DFT results

NH4Fe(HCO2)Cl2 (#15); HSE; ε∞ 2.68; refractive index n 1.64; refractive index anisotropy (Δn) 0.147; reflectivity below the band gap 0.058; electronic polarizability 12.2 Å³ per formula unit
X1-Y2SiO5; HSE; ε∞ 3.36; refractive index n 1.83; refractive index anisotropy (Δn) 0.028; reflectivity below the band gap 0.086; electronic polarizability 10.5 Å³ per formula unit; vs measured: Y2SiO5 (C2/c): electronic permittivity 3.16 (greatest principal value, infrared generalized ellipsometry), refractive index 1.785 (single crystal, at 633 nm, printed as n_xy)
BaGa(BO3)F2 (#176); HSE; ε∞ 2.74; refractive index n 1.65; refractive index anisotropy (Δn) 0.055; reflectivity below the band gap 0.061; electronic polarizability 8.70 Å³ per formula unit
Cu2ZnSnSeS3 (P1); r²SCAN; ε∞ 10.1; lattice contribution to the permittivity ε_latt 2.59; refractive index n 3.18; refractive index anisotropy (Δn) 0.070; reflectivity below the band gap 0.272; electronic polarizability 29.6 Å³ per formula unit
Ba4ZrTi3O12 (#166); HSE; ε∞ 4.41; refractive index n 2.10; refractive index anisotropy (Δn) 0.067; reflectivity below the band gap 0.126; electronic polarizability 35.9 Å³ per formula unit
Ba4HfO6 (#167); HSE; ε∞ 3.79; refractive index n 1.95; refractive index anisotropy (Δn) 0.047; reflectivity below the band gap 0.103; electronic polarizability 23.1 Å³ per formula unit
Zn2OSe (#122); HSE; ε∞ 5.52; refractive index n 2.35; refractive index anisotropy (Δn) 0.035; reflectivity below the band gap 0.162; electronic polarizability 9.42 Å³ per formula unit
Mg2(BO3)F (#62); HSE; ε∞ 2.49; refractive index n 1.58; refractive index anisotropy (Δn) 0.057; reflectivity below the band gap 0.050; electronic polarizability 5.38 Å³ per formula unit
Ta3W(PO4)6 (R3); HSE; ε∞ 3.16; refractive index n 1.78; refractive index anisotropy (Δn) 0.022; reflectivity below the band gap 0.078; electronic polarizability 48.6 Å³ per formula unit
Li2SrSnS4 (#121); r²SCAN; ε∞ 4.65; lattice contribution to the permittivity ε_latt 5.27; refractive index n 2.16; refractive index anisotropy (Δn) 0.027; reflectivity below the band gap 0.134; electronic polarizability 23.5 Å³ per formula unit
Li2CaGeO4 (#121); HSE; ε∞ 3.02; refractive index n 1.74; refractive index anisotropy (Δn) 0.011; reflectivity below the band gap 0.072; electronic polarizability 8.30 Å³ per formula unit
BaNi4O8 (#166); HSE; ε∞ 5.71; refractive index n 2.39; refractive index anisotropy (Δn) 0.963; reflectivity below the band gap 0.168; electronic polarizability 25.9 Å³ per formula unit
ZrSnSi2O7 (#5); r²SCAN; ε∞ 3.91; refractive index n 1.98; refractive index anisotropy (Δn) 0.139; reflectivity below the band gap 0.108; electronic polarizability 16.5 Å³ per formula unit; largest ωLO among the polar modes 1083 cm⁻¹
half-Heusler LiMgBi (F-43m); r²SCAN and r²SCAN+rVV10; ε∞ 9.75; lattice contribution to the permittivity ε_latt 4.54; refractive index n 3.12; refractive index anisotropy (Δn) 0.000; reflectivity below the band gap 0.265; electronic polarizability 13.7 Å³ per formula unit
C8H8Br2CoN4 (I4122); HSE; ε∞ 3.06; refractive index n 1.75; refractive index anisotropy (Δn) 0.010; reflectivity below the band gap 0.074; electronic polarizability 26.6 Å³ per formula unit
Ag5Bi2F12 (#12); HSE; ε∞ 4.24; refractive index n 2.06; refractive index anisotropy (Δn) 0.519; reflectivity below the band gap 0.120; electronic polarizability 33.9 Å³ per formula unit
DyAl3Cl12 (#151); HSE; ε∞ 2.46; refractive index n 1.57; refractive index anisotropy (Δn) 0.017; reflectivity below the band gap 0.049; electronic polarizability 36.8 Å³ per formula unit
MgSb2F12 (#2); HSE; ε∞ 2.07; refractive index n 1.44; refractive index anisotropy (Δn) 0.005; reflectivity below the band gap 0.032; electronic polarizability 11.9 Å³ per formula unit
YZnF5 (#15); r²SCAN; ε∞ 2.21; lattice contribution to the permittivity ε_latt 5.92; refractive index n 1.49; refractive index anisotropy (Δn) 0.019; reflectivity below the band gap 0.038; electronic polarizability 6.95 Å³ per formula unit
hexagonal InGaO3 (P63/mmc); HSE; ε∞ 3.86; refractive index n 1.96; refractive index anisotropy (Δn) 0.028; reflectivity below the band gap 0.106; electronic polarizability 6.70 Å³ per formula unit
PtSiS (#29); HSE; ε∞ 12.9; refractive index n 3.58; refractive index anisotropy (Δn) 0.010; reflectivity below the band gap 0.318; electronic polarizability 9.34 Å³ per formula unit
SrAl4S7 (#31); HSE; ε∞ 4.29; refractive index n 2.07; refractive index anisotropy (Δn) 0.016; reflectivity below the band gap 0.122; electronic polarizability 34.7 Å³ per formula unit
MgMnB2O5 (#2); HSE; ε∞ 2.89; refractive index n 1.70; refractive index anisotropy (Δn) 0.086; reflectivity below the band gap 0.067; electronic polarizability 8.26 Å³ per formula unit
BaSr4Te5 (#139); r²SCAN and r²SCAN+rVV10; ε∞ 5.38; lattice contribution to the permittivity ε_latt 5.24; refractive index n 2.32; refractive index anisotropy (Δn) 0.003; reflectivity below the band gap 0.158; electronic polarizability 54.4 Å³ per formula unit
ZnMnFe4O8 (#216); r²SCAN+U and HSE06; ε∞ 5.04; lattice contribution to the permittivity ε_latt 10.7; refractive index n 2.24; refractive index anisotropy (Δn) 0.000; reflectivity below the band gap 0.147; electronic polarizability 21.0 Å³ per formula unit
MgHg2S3 (#44); r²SCAN and r²SCAN+rVV10; ε∞ 6.53; lattice contribution to the permittivity ε_latt 7.50; refractive index n 2.55; refractive index anisotropy (Δn) 0.089; reflectivity below the band gap 0.191; electronic polarizability 22.7 Å³ per formula unit
Sr3Ga3Ge2SbO14 (#150); HSE; ε∞ 3.13; refractive index n 1.77; refractive index anisotropy (Δn) 0.027; reflectivity below the band gap 0.077; electronic polarizability 30.9 Å³ per formula unit
Ca2ZnSnO5 (Cmc21); HSE; ε∞ 3.63; refractive index n 1.90; refractive index anisotropy (Δn) 0.069; reflectivity below the band gap 0.097; electronic polarizability 12.7 Å³ per formula unit
Ag3InF8 (#1); HSE; ε∞ 4.82; refractive index n 2.20; refractive index anisotropy (Δn) 1.039; reflectivity below the band gap 0.140; electronic polarizability 27.3 Å³ per formula unit
Y4Al2O9 (P21/c); r²SCAN; ε∞ 3.46; lattice contribution to the permittivity ε_latt 9.79; refractive index n 1.86; refractive index anisotropy (Δn) 0.030; reflectivity below the band gap 0.090; electronic polarizability 21.7 Å³ per formula unit; vs measured: Y4Al2O9 (phase not stated): refractive index 1.76 (sputtered film, visible range)
Ag4MnSb2S6 (#14); r²SCAN and PBEsol+U; ε∞ 9.99; lattice contribution to the permittivity ε_latt 7.09; refractive index n 3.16; refractive index anisotropy (Δn) 0.053; reflectivity below the band gap 0.270; electronic polarizability 50.5 Å³ per formula unit
AgBi2SbS6 (R3); r²SCAN and r²SCAN+rVV10; ε∞ 10.9; lattice contribution to the permittivity ε_latt 19.8; refractive index n 3.31; refractive index anisotropy (Δn) 0.185; reflectivity below the band gap 0.287; electronic polarizability 44.3 Å³ per formula unit